[GGA-PBEsol] tetragonal Mn3AgN (manganese silver nitride) (P-4m2), (001)-plane biaxial strain: +1%: atomic volume = 11.8 Å³ per atom; vs experiment: unstrained Mn3AgN (Pm-3m): volume 12.99 Å³/atom (diffraction)
[PET-OMAD-S (machine-learned potential)] YAlGaN3 (P3m1): atomic volume = 10.6 Å³ per atom
[DFT-LDA] trigonal SnGeSSe (P3m1): formation energy = -0.28 eV per atom
[PET-OMat-S (machine-learned potential)] tetragonal In2GaN3 (indium gallium nitride) (I4/mmm): bulk modulus B0 = 167 GPa
[r²SCAN+rVV10] tetragonal MgSnO2 (magnesium tin oxide) (P4mm): hole effective mass (harmonic mean over directions) = 1.598 m_0
[DFT-LDA] cubic TmSb (thulium antimonide) (Fm-3m) (remark: doubtful: the average over energy may be far from the value at the Fermi level itself, and can even change the other way): N(E) within ~0.2 eV of EF = 4.283 states/eV per atom
[DFT-LDA] tetragonal MgO (magnesium oxide) (P4_2/mnm): isotropic shear modulus μ (Hill approximation) = 36.49 GPa, Young's modulus (Voigt–Reuss–Hill average) = 99.56 GPa, elastic tensor component C11 = 130.7 GPa, elastic tensor component C12 = 107.1 GPa, elastic tensor component C13 = 108.8 GPa; vs experiment: MgO (Fm-3m): Young's modulus 305 GPa (ceramic); MgO (rock salt, Fm-3m): shear modulus 130.3 GPa (single crystal, 300 K, Brillouin light scattering with XRD)
[GGA-PBE] cubic BaTiO3 (Pm-3m): formation energy = -3.09 eV per atom; vs experiment: BaTiO3 (P4mm): formation enthalpy -1659.8 kJ/mol, or -3.4405 eV/atom (298 K)
[GGA-PBEsol] tetragonal Pb2RuNbO6 (lead ruthenium niobium oxide) (I4/m): formation energy = -1.68 eV per atom
[rev-vdW-DF2] orthorhombic TiSiTe2 (Pmm2), 4.5 GPa: atomic volume = 22.7 Å³ per atom
[GGA-PBE] rhombohedral K4ZnP2 (potassium zinc phosphide) (R-3m), (0001)-plane biaxial strain: +1%: lattice parameter a = 5.713 Å, c-axis lattice parameter = 26.18 Å, ρ_calc = 1.910 g/cc, average nearest-neighbor distance ⟨dNN⟩ = 2.851 Å, smallest first-neighbour distance of zinc = 2.224 Å, longest Zn bond length in the first coordination shell = 2.224 Å; vs experiment: unstrained K4ZnP2 (R-3m): a = 5.664 Å (single crystal, single-crystal X-ray diffraction)
[r²SCAN] monoclinic Ge2SSe (Pm), (001) in-plane biaxial strain of +3%, no out-of-plane cell relaxation: calculated direct band gap = 1.496 eV; vs experiment: unstrained Ge2SSe (alloy, Pnma): smallest direct gap 1.38 eV (polarised absorption and photoreflectance)
[GGA-PBEsol] monoclinic RbK5Br6 (rubidium potassium bromide) (C2/m): bulk modulus B0 = 15 GPa
[rVV10] monoclinic W3MoSe7Te (Cm): hole effective mass (harmonic mean over directions) = 0.991 m_0
[GGA-PBEsol] monoclinic CrMnB8 (chromium manganese boride) (P2/m): lattice parameter a = 4.633 Å, unit cell dimension b = 2.875 Å, c-axis lattice parameter = 5.395 Å, ρ_calc = 4.470 g/cc, average nearest-neighbor distance ⟨dNN⟩ = 1.780 Å, conventional unit-cell parameter β = 90.09 °
[SevenNet-l3i5 (machine-learned potential)] Li2AuSn (F-43m), +2.4% biaxial strain in the (111) plane: atomic volume = 18.0 Å³ per atom; vs experiment: unstrained Li2AuSn (F-43m): volume 16.68 Å³/atom (diffraction)
[WC] trigonal Zn6S5Se (P3m1) (remark: doubtful: it includes the strain energy of another functional's geometry): formation energy = -0.80 eV per atom
[PET-OMat-S+D3(BJ) (machine-learned potential)] monoclinic Sb4S4BrI3 (Pm): formation energy = -0.57 eV per atom
[r²SCAN] trigonal SnGeO4 (P321), 0.5 GPa (remark: doubtful: two programs disagree under PBEsol): hole effective mass (harmonic mean over directions) = 1.440 m_0
[PBE+D3(BJ)] trigonal CuSbPCl (P3m1), (0001)-plane biaxial strain: -2.25%: lattice parameter a = 3.638 Å, c-axis lattice parameter = 6.938 Å, ρ_calc = 5.256 g/cc, average nearest-neighbor distance ⟨dNN⟩ = 2.521 Å, smallest first-neighbour distance of antimony = 2.614 Å, longest Sb bond length in the first coordination shell = 2.886 Å
[GGA-PBE] monoclinic BeCd2HgSe4 (beryllium cadmium mercury selenide) (Pm): ρ_calc = 5.904 g/cc, average nearest-neighbor distance ⟨dNN⟩ = 2.468 Å, lattice parameter a = 6.018 Å, unit cell dimension b = 4.167 Å, c-axis lattice parameter = 8.415 Å, conventional unit-cell parameter β = 90.03 °
[GGA-PBEsol] cubic Ti (Im-3m), 10 GPa: atomic volume = 15.2 Å³ per atom; vs experiment: Ti (Im-3m) at ambient pressure: volume 17.68 Å³/atom (298 K, diffraction)
[PBEsol+D3(BJ)] B2 AgMg: atomic volume = 16.8 Å³ per atom; vs experiment: volume 18.00 Å³/atom (diffraction)
[rSCAN] cubic Nb-Ag compound NbAg (Pm-3m) (remark: doubtful: it includes the strain energy of another functional's geometry): formation energy = 0.56 eV per atom